Calculated properties

MnFe₂Si in No. 225, +1.6% biaxial strain in (110), no Poisson relaxation | HSE06 | net magnetic moment: 2.27 μB/atom; vs observed: unstrained MnFe2Si (Fm-3m): saturation moment per atom 0.55 μB (polycrystal, 3 K, vibrating sample magnetometry)
YMoGa in No. 129 | r2SCAN+rVV10 | net magnetic moment: 0.22 μB/atom
MnRhPtGa in No. 216 | r2SCAN-L | net magnetic moment: 1.20 μB/atom
Cu₂NiZrO₄ in No. 10 | r2SCAN | net magnetic moment: 0.25 μB/atom
Li₂RuBr₆ in No. 148 | r2SCAN+rVV10 | net magnetic moment: 0.22 μB/atom
CdPdNiIn in No. 216, lattice parameters set to MgPdNiIn values | r2SCAN | net magnetic moment: 0.00 μB/atom
Co₂Ni₃Ag in No. 123, +1.5% biaxial strain in (001), no Poisson relaxation | rVV10 | net magnetic moment: 0.88 μB/atom
Ca₃Fe₂PbO₉ in No. 164 | LDA | net magnetic moment: 0.38 μB/atom
Fe₅NiGa₂ in No. 139, -2% equibiaxial strain in (100) | r2SCAN | net magnetic moment: 1.56 μB/atom
L12 Fe₃Pt, +1.2% equibiaxial strain in (110) | LDA (VWN) | net magnetic moment: 2.07 μB/atom; vs observed: unstrained Fe3Pt (Cu3Au (L1_2) type, ordered, Pm-3m): saturation moment per atom 2.2 μB (extrapolated to 0 K, magnetization)
CaRuO4F in C2/m | PBEsol+SOC | net magnetic moment: 0.14 μB/atom
LaCrO3 in R-3c | PBE0 (remark: not the ground state) | net magnetic moment: 0.60 μB/atom